Calculated properties

1. Nb<sub>7</sub>V (P2/m, monoclinic), +0.8% uniaxial strain along [010]: GFN1-xTB (tight binding) elastic strain energy 0.619 meV atom⁻¹, longitudinal stress in uniaxial tension (+) or compression (−) 0.989 GPa
2. Ba<sub>3</sub>O<sub>9</sub>Sn<sub>2</sub>Ti (P4/mmm, tetragonal), -0.8% biaxial strain in the (100) plane: GGA-PBEsol electron effective mass 0.26 mₑ
3. GaIn<sub>3</sub>Sb<sub>4</sub> (P-43m, cubic): MACE-MPA-0+D3(BJ) (machine-learned potential) bulk modulus B 47 GPa
4. lead metasilicate (Pm-3m, cubic): GGA-PBE ΔH<sub>f</sub> -1.77 eV per atom; vs experiment: PbSiO3 (phase not stated): formation enthalpy -1145.7 kJ/mol (298 K)
5. In<sub>4</sub>S<sub>2</sub>SeTe (P3m1, trigonal): PBE+D3(BJ) a 4.038 Å, lattice parameter c 16.52 Å, crystallographic density D<sub>x</sub> 5.197 g/cm^3, mean distance to the closest neighbouring atom 2.649 Å
6. Al<sub>2</sub>In<sub>4</sub>P<sub>5</sub>Sb (Pm, monoclinic), -1.5% uniaxial strain along [001]: PBE+D3(BJ) volume per atom 24.9 Å3/atom
7. C<sub>2</sub>CrMoSe<sub>2</sub> (P2/m, monoclinic): LDA volume per atom 13.9 Å3/atom
8. BaHfO<sub>6</sub>SnSr (Pmmm, orthorhombic): TPSS (remark: doubtful: it includes the strain energy of another functional's geometry) ΔH<sub>f</sub> -2.91 eV per atom
9. calcium ruthenium trioxide (Pnma, orthorhombic), +0.8% uniaxial strain along [100]: GGA-PBEsol density of states N(E) averaged over approximately E<sub>F</sub> ± 0.4 eV 0.670 states/eV per atom, spin polarisation near the Fermi level -13.23 %, maximum local spin moment 0.626 Bohr magnetons, elastic strain energy 0.353 meV atom⁻¹, longitudinal stress in uniaxial tension (+) or compression (−) 1.334 GPa
10. BaAu5 (P6/mmm), +3% uniaxial strain along [1-100]: PBEsol+SOC (remark: doubtful: the k-mesh, or the interpolation on it, may be too coarse) density of states N(E) averaged over approximately E<sub>F</sub> ± 0.2 eV 0.443 states/eV per atom
11. BST50 (Pm, monoclinic), at 6 GPa: GW (G0W0 from PBE) computed minimum vertical band gap 3.821 eV; vs experiment: BaSrTi2O6 (alloy, Pm-3m): smallest direct gap 3.96 eV (film, optical transmittance)
12. BiFe<sub>2</sub>O<sub>6</sub>Ti (R3, rhombohedral), -1% biaxial strain in the (0001) plane: GGA-PBEsol volume per atom 11.2 Å3/atom
13. MnFe2Pd3 (P4/mmm): PET-OMat-S (machine-learned potential) G<sub>VRH</sub> 62.81 GPa, Hill-averaged Young's modulus 161.0 GPa, elastic constant C<sub>11</sub> 221.9 GPa, elastic constant C<sub>12</sub> 39.57 GPa, elastic constant C<sub>13</sub> 101.2 GPa, elastic constant C<sub>33</sub> 181.1 GPa
14. Li2SbNbO6 (P4/m): SevenNet-l3i5 (machine-learned potential) volume per atom 11.6 Å3/atom
15. Al<sub>3</sub>O<sub>4</sub> (Fd-3m, cubic): GGA-PBEsol ΔH<sub>f</sub> -2.62 eV per atom
16. CdHgTe<sub>2</sub> (P3m1, trigonal): rev-vdW-DF2 computed VBM–CBM gap 0.00 eV
17. Al<sub>4</sub>CoNiRu<sub>2</sub> (Cmmm, orthorhombic), -2% biaxial strain in the (001) plane: r²SCAN volume per atom 12.2 Å3/atom
18. LiAl3 (I4/mmm): GGA-PBE volume per atom 16.4 Å3/atom
19. Sr3CdIrO6 (R-3c), -1.6% biaxial strain in the (0001) plane: LDA a 9.259 Å, lattice parameter c 11.71 Å, crystallographic density D<sub>x</sub> 7.607 g/cm^3, mean distance to the closest neighbouring atom 2.151 Å, d<sub>min</sub>(O–first shell) 1.996 Å, longest O–neighbour distance in the first coordination sphere 1.996 Å; vs experiment: unstrained Sr3CdIrO6 (R-3c): a = 9.657 Å (powder)
20. AsB<sub>6</sub>N<sub>5</sub> (R32, rhombohedral): rev-vdW-DF2 hole effective mass (harmonic mean over directions) 0.422 mₑ
21. rutile VO2 (P42/mnm), -2% uniaxial strain along [100]: GGA-PBEsol density of states N(E) averaged over approximately E<sub>F</sub> ± 0.2 eV 0.500 states/eV per atom, spin polarisation near the Fermi level 84.96 %, maximum local spin moment 0.804 Bohr magnetons, elastic strain energy 1.705 meV atom⁻¹, longitudinal stress in uniaxial tension (+) or compression (−) -2.746 GPa
22. CoCu (P-6m2, hexagonal): GGA-PBEsol ΔH<sub>f</sub> 0.16 eV per atom
23. LaO<sub>6</sub>TiY<sub>2</sub> (P3m1, trigonal): SevenNet-l3i5 (machine-learned potential) lowest q = 0 optical phonon frequency ν<sub>opt</sub> (minus sign if imaginary) 52.87 1/cm
24. CdI2-type magnesium iodide (P-3m1, trigonal), +2.25% shear strain between [1-100] and [11-20]: GW (G0W0 from LDA) computed VBM–CBM gap 5.01 eV
25. cubic PTO, at 8 GPa: HSE computed VBM–CBM gap 2.62 eV
26. Li2GaAlGe2 (R3m): HSE computed minimum vertical band gap 0.614 eV
27. Se<sub>4</sub>VZr (Pc, monoclinic), -0.8% biaxial strain in the (001) plane: SevenNet-l3i5 (machine-learned potential) (remark: doubtful: it relaxed to a cell whose proportions differ from the given one's by over 8%) volume per atom 21.2 Å3/atom
28. digallium pentatelluride (I4/m, tetragonal): GGA-PBE ΔH<sub>f</sub> -0.24 eV per atom
29. Cd4Hg2SeS5 (P3m1), +3% biaxial strain in the (11-20) plane: GGA-PBE elastic strain energy 12.07 meV atom⁻¹, average in-plane stress (tensile positive) 2.333 GPa
30. Mo<sub>2</sub>S<sub>3</sub>Se, 2D form, +1.6% biaxial strain in its plane: CHGNet 0.3.0 (machine-learned potential) lowest q = 0 optical phonon frequency ν<sub>opt</sub> (minus sign if imaginary) 119.7 1/cm
31. rutile TiO2 (P42/mnm), -3% biaxial strain in the (001) plane, other dimensions held: PW91 computed minimum vertical band gap 1.859 eV; vs experiment: unstrained TiO2 (rutile, P42/mnm): smallest direct gap 3.2 eV
32. cubic indium(III) nitride: LDA ΔH<sub>f</sub> -0.33 eV per atom; vs experiment: InN (wurtzite, P63mc): formation enthalpy -17.6 kJ/mol (298 K)